DFT results

crystal; symmetry; functional; result; experiment
CaNiIn3; Pnma, no. 62; phonons alone in r2SCAN, at 300 K; "electron λ_mfp (300 K, r2SCAN, any SOC correction applied) 10.6 nm; phonon-limited electrical resistivity at 300 K 24.36 micro-ohm cm"; -
sanmartinite (ZnWO4); -; Boltzmann equation in r2SCAN+U; "relative contribution of phonon coherences to the lattice thermal conductivity at 300 K (BTE, r2SCAN+U) 8.00 %; r2SCAN+U Boltzmann-transport phonon thermal conductivity anisotropy factor (highest/lowest direction) at T = 300 K 2.43; κ_lat along the lowest-conductivity axis (T = 300 K, BTE, r²SCAN+U) 2.72 W m⁻¹ K⁻¹; mean relative phonon linewidth at 300 K (BTE, r2SCAN+U) 2.40 %; isotropically averaged lattice contribution to the thermal conductivity at 300 K (DFT+U, r2SCAN functional) 4.50 W m⁻¹ K⁻¹"; thermal conductivity = 4.76 W/(m K) (along a, 300 K, steady-state longitudinal heat flow)
SrCu2GeSe4; Ama2, no. 40; DFT (r2SCAN); r2SCAN high-frequency relative permittivity 8.22; -
IrGa2; Cmcm, no. 63; r2SCAN+rVV10; formation enthalpy -0.50 eV atom⁻¹; -